AmOI (P4/nmm): calculated and measured properties

Volume. In the lab it is 24.68 Å³/atom (diffraction). Calculations give 24.66 Å³/atom with r2SCAN+rVV10.